First-principles data

* AlB2-type titanium diboride: rev-vdW-DF2 compression modulus 255 GPa; vs experimental value: bulk modulus 247.5 GPa